Calculated properties

At the MACE-MPA-0 (machine-learned potential) level, GaGe$_{2}$Sb (I$\bar{4}$2d) (at 3 gigapascals) shows a V/N of 25.3 Å3/atom. At the r2SCAN+D3(BJ)-ATM level, K$_{3}$LuBi$_{2}$O$_{8}$ (P$\bar{3}$m1) shows a V/N of 17.5 Å3/atom. At the r²SCAN level, CaNi4O8 (R-3m) (-1.5% uniaxial strain along [0001]) shows a V/N of 11.7 Å3/atom. At the GGA-PBEsol level, Ca$_{2}$ZnNiRu (Cm) shows a V/N of 19.1 Å3/atom. At the HSE level, CaBi$_{2}$O$_{6}$ (P$\bar{3}$1m) (+1% isotropic strain within the (0001) plane) shows a V/N of 14.8 Å3/atom. According to r²SCAN, K$_{6}$H$_{4}$IBr (C2/m) has a V/N of 28.8 Å3/atom. According to MACE-MPA-0+D3(BJ) (machine-learned potential), NaAgGa$_{2}$S$_{2}$Te$_{2}$ (C2) has a V/N of 25.4 Å3/atom. According to HSE, NiAu3In2 (P-3m1) has a V/N of 17.6 Å3/atom. At the GFN1-xTB (tight binding) level, ZrSSe (P3m1) (at 4.5 GPa) (remark: doubtful: it relaxed to a cell whose proportions differ from the given one's by over 8%) shows a V/N of 21.2 Å3/atom. Experimentally, unstrained CrB2 (P6/mmm) has a volume of 7.82 Å³/atom (diffraction). At the HSE level, AlB2-type CrB2 (P6/mmm) (+0.75% biaxial strain in the (11-20) plane) shows a V/N of 8.1 Å3/atom. When CoMg (Fd-3m) is measured, the volume is 15.57 Å³/atom (diffraction). At the LAK level, CoMg (Pm$\bar{3}$m) shows a V/N of 16.3 Å3/atom. At the r²SCAN level, ordered Mg$_{0.75}$Hg$_{0.25}$Te (P$\bar{4}$3m) shows a V/N of 34.1 Å3/atom. According to rVV10, Pb$_{2}$TeBr$_{2}$ (C2/m) has a V/N of 35.6 Å3/atom. At the HSE level, AgInSb (Ima2) shows a V/N of 23.7 Å3/atom. At the PET-OMAD-S (machine-learned potential) level, Ir3PtSi4 (P4/mmm) shows a V/N of 13.3 Å3/atom. At the r²SCAN level, ZnAlPSe (R3m) (+2.4% isotropic strain within the (0001) plane) shows a V/N of 22.2 Å3/atom.